Simulation summary

Calculations on As4P3Cl3 in Pc (+2.25% biaxial strain in the (001) plane) with PET-OMAD-S+D3(BJ) (machine-learned potential) yield a volume of 22.3 Å³ per atom.

Calculations on WN in P63/mmc with DFT (PBE) yield a volume of 10.2 Å³ per atom. Experiment gives WN (P-6m2) a volume of 10.23 Å³/atom (diffraction).

With DFT (PBE), we obtain for CsCl-type TiRu a volume of 14.6 Å³ per atom. Measurements on TiRu (Pm-3m) find a volume of 14.42 Å³/atom (diffraction).

With MACE-MPA-0 (machine-learned potential), we obtain for GaInAl2N4 in P2/m a volume of 10.0 Å³ per atom.

Calculations on Se in Pbam (at 1 GPa) with DFT (PBE) yield a volume of 25.0 Å³ per atom. Experimentally, Se (P21/c) at ambient pressure has a volume of 30.28 Å³/atom (diffraction).

Calculations on NiSe2 in Pa-3 (-1.5% biaxial strain in the (111) plane) with PET-OMat-S (machine-learned potential) yield a volume of 17.3 Å³ per atom. In the lab, unstrained NiSe2 (Pa-3) shows a volume of 17.65 Å³/atom (diffraction).

Calculations on HfTi3C3N in R3m with GFN1-xTB (tight binding) yield a volume of 10.1 Å³ per atom.

With SevenNet-l3i5 (machine-learned potential), we obtain for Ta3C2Si in P63/mmc a volume of 13.0 Å³ per atom.

Calculations on Ge2ZrTiO6 in Pmm2 (at 12 GPa) with DFT (PBEsol) yield a volume of 11.8 Å³ per atom.

Calculations on MoSn3S8 in R-3m with DFT (PBE) yield a volume of 24.0 Å³ per atom.

Calculations on RuW2NbO8 in Cmmm (at 3 GPa) with DFT (PBEsol) yield a volume of 10.9 Å³ per atom.

Calculations on Ca2ZrHfO6 in Fm-3m with DFT (PBEsol) yield a volume of 13.6 Å³ per atom.

With DFT (PBE), we obtain for PtAu in R-3m (+1.6% biaxial strain in the (0001) plane) a volume of 16.9 Å³ per atom.

With DFT (PBEsol), we obtain for Pb3Se2Te in P-3m1 (+1.5% biaxial strain in the (0001) plane) a volume of 30.3 Å³ per atom.

With PBEsol+D3, we obtain for InAlAsBi in Pmm2 (-3% biaxial strain in the (100) plane) a volume of 28.7 Å³ per atom.

With SevenNet-0 (machine-learned potential), we obtain for Ga2BAs3 in P3m1 (at 0.5 GPa) a volume of 19.8 Å³ per atom.

With MACE-MPA-0 (machine-learned potential), we obtain for In2GaAlO6 in P-6m2 (+3% uniaxial strain along [0001]) a volume of 11.8 Å³ per atom.

Calculations on TaNbHf3Mn in R3m with MACE-MPA-0 (machine-learned potential) yield a volume of 19.1 Å³ per atom.

With SCAN, we obtain for wurtzite BeTe in P63mc (-0.75% uniaxial strain along [11-20]) a volume of 22.3 Å³ per atom.

With vdW-DF-C09, we obtain for RuCuAl2 in Cmme (-2.4% uniaxial strain along [100]) a volume of 13.1 Å³ per atom.

With DFT (PBE), we obtain for PdNiGe2 in P21/m a volume of 15.2 Å³ per atom.

Calculations on In2AlAsSb2 in Imm2 with DFT (PBE) yield a volume of 31.9 Å³ per atom.

With PBE+D3(BJ), we obtain for ZrReS4 in P-6m2 (-0.5% biaxial strain in the (0001) plane) a volume of 19.2 Å³ per atom.

With GFN1-xTB (tight binding), we obtain for In2Ga2P3As in R3m (+1.5% biaxial strain in the (0001) plane) a volume of 24.8 Å³ per atom.